## ScInO$_3$ [P6$_3$/mmc, #194], at 4.5 GPa
LDA results
calculated smallest valence-to-conduction band gap at the same k-point: 2.470 eV

## 2H-WTe2 [P63/mmc]
HSE06 results
calculated E$_g$: 1.24 eV
measured: WTe2 (1T'): band gap = 0.06 eV (monolayer, film, epitaxial, approximate, spin-orbit gap, STS and ARPES)

## AuCu$_3$O$_8$ [Amm2, #38], at 2 GPa
LDA results
remark: doubtful: it relaxed to a cell whose proportions differ from the given one's by over 8%
mean atomic volume: 9.4 Å3/atom

## PtCuGa [F$\bar{4}$3m, #216]
PBE results
remark: doubtful: it includes the strain energy of another functional's geometry
E$_f$: -0.10 eV/atom

## orthorhombic perovskite LaScO$_3$, +4.5% uniaxial strain along [100], other dimensions held
HSE06 results
calculated smallest valence-to-conduction band gap at the same k-point: 5.706 eV
measured: unstrained LaScO3 (Pnma): band gap = 6.0 eV (onset of optical conductivity)

## ordered ZnIn$_{0.5}$Al$_{1.5}$O$_4$ [Cm, #8]
MACE-MPA-0 (machine-learned potential) results
bulk modulus B$_0$: 114 GPa

## ordered Si$_{0.5}$Ge$_{0.5}$ [Pmma, #51], -1% biaxial strain in the (100) plane
WC results
calculated smallest valence-to-conduction band gap at the same k-point: 0.331 eV

## SnPtSe$_4$ [P$\bar{3}$m1, #164], on the lattice of SnPtS4
LDA results
calculated E$_g$: 0.00 eV

## Ba2ScNbO6 [P4/mmm]
PBE results
E$_f$: -3.07 eV/atom

## ordered Ga$_{0.5}$Al$_{0.5}$As [P3m1, #156]
r2SCAN results
mean atomic volume: 22.8 Å3/atom

## ordered Mo$_{0.5}$W$_{0.5}$Sb [P$\bar{3}$m1, #164]
MACE-MPA-0 (machine-learned potential) results
C$_{11}$: 75.49 GPa
C$_{12}$: 86.04 GPa
C$_{13}$: 102.1 GPa
C$_{33}$: 184.0 GPa
C$_{44}$: 57.35 GPa

## rock-salt VN [Fm$\bar{3}$m, #225]
PBEsol results
DOS within ~0.2 eV of E$_F$: 0.800 states/eV per atom
avg. Fermi velocity v$_F$: 4.526 10⁵ m/s
modulus of rigidity (Hill average): 177.6 GPa
Young's modulus (Voigt–Reuss–Hill average): 454.7 GPa
C$_{12}$: 169.9 GPa
C$_{44}$: 136.1 GPa
measured: shear modulus = 159 GPa (isotropic average), Young's modulus = 357 GPa (NaCl type); VN (cubic, Fm-3m): C12 = 142 GPa (epitaxial single-crystal film on MgO(001), 2.6 um thick, SAW velocity directional variation), C44 = 138 GPa (epitaxial single-crystal film on MgO(001), 1.2 um thick, SAW velocity directional variation)

## Cu$_3$TaSe$_4$ [P$\bar{4}$3m, #215]
PET-OMat-S (machine-learned potential) results
remark: without LO-TO splitting
highest Γ-point phonon frequency: 268 1/cm

## hcp Rh
r2SCAN results
DOS within ~0.2 eV of E$_F$: 1.613 states/eV per atom
avg. Fermi velocity v$_F$: 4.169 10⁵ m/s

## Na$_4$SnO$_4$ [P$\bar{1}$, #2]
PBEsol results
distance from Na to its farthest first-shell neighbor: 2.592 Å

## KTlCr$_2$F$_6$ [Fm$\bar{3}$m, #225], +3% biaxial strain in the (001) plane, other dimensions held
AM05 results
highest spin magnetic moment among all atomic sites: 3.726 μB
strain energy: 10.82 meV atom⁻¹
average in-plane normal stress (+ tensile, − compressive): 3.336 GPa

## KNaSe [P4/nmm]
LDA (VWN) results
effective mass of electrons: 0.26 m_e

## W$_2$MoO$_9$ [Cmmm, #65], +2.25% shear strain between [010] and [100]
PBEsol results
remark: doubtful: the gap is so narrow that the bands may be inverted
effective mass of electrons: 0.22 m_e

## ordered Ga$_{0.5}$Al$_{0.5}$N [Cm, #8]
LDA results
effective mass of electrons: 0.26 m_e

## cotunnite-type ZrO$_2$
BLYP results
mean atomic volume: 10.7 Å3/atom
measured: ZrO2 (P21/c): volume = 11.70 Å³/atom (diffraction)

## westerveldite (FeAs), at 5 GPa
PBE results
mean atomic volume: 13.1 Å3/atom
measured: FeAs (Pnma) at ambient pressure: volume = 13.81 Å³/atom (diffraction)

## Ni2In-type MnCoSi [P6$_3$/mmc, #194], on the lattice of MnCoGe
optB86b-vdW results
net magnetic moment μ: 0.91 Bohr magnetons per atom

## NbWMo$_2$Se$_8$ [Pmm2, #25], +3% biaxial strain in the (010) plane
r2SCAN results
remark: doubtful
DOS within ~0.4 eV of E$_F$: 0.253 states/eV per atom

## Na$_3$ZnCl$_5$ [I4/mcm, #140]
PET-OMat-S (machine-learned potential) results
remark: without LO-TO splitting
highest Γ-point phonon frequency: 310 1/cm

## ordered Mg$_{0.25}$Zn$_{0.75}$O [Pmm2, #25], -3% biaxial strain in the (001) plane
PBEsol results
distance from O to its farthest first-shell neighbor: 1.973 Å
perpendicular strain ε$_⊥$ along the (001) normal: 4.425 %

## GeSc$_4$Te$_7$ [P$\bar{3}$m1, #164]
PBEsol results
remark: doubtful: it includes the strain energy of another functional's geometry
E$_f$: -1.01 eV/atom

## Mn$_3$Sn [P6$_3$/mmc, #194], spins ferromagnetic
PBEsol results
highest spin magnetic moment among all atomic sites: 1.635 μB
measured: Mn3Sn (P63/mmc): ordered moment = 3 μB (for Mn, by neutron diffraction)

## Ge$_2$Bi$_2$Te$_5$ [R3m, #160], +0.75% biaxial strain in the (0001) plane
rev-vdW-DF2 results
mean atomic volume: 32.1 Å3/atom

## trigonal Te, +2.25% shear strain between [1-100] and [11-20]
PBE+D3(BJ) results
remark: without LO-TO splitting
highest Γ-point phonon frequency: 128 1/cm
measured: unstrained Te (P3221): highest zone-centre phonon = 142 cm⁻¹ (Raman)

## Ag$_2$Cu$_3$Al$_3$ [P$\bar{6}$m2, #187]
PBEsol results
DOS within ~0.2 eV of E$_F$: 0.257 states/eV per atom

## CdCl2-type NiCl$_2$, -3% biaxial strain in the (0001) plane
LDA (VWN)+U results
net magnetic moment μ: 0.67 Bohr magnetons per atom

## Zn$_3$SSe$_2$ [Cmc2$_1$, #36], -1.5% biaxial strain in the (100) plane
GLLB-SC results
effective mass of electrons: 0.15 m_e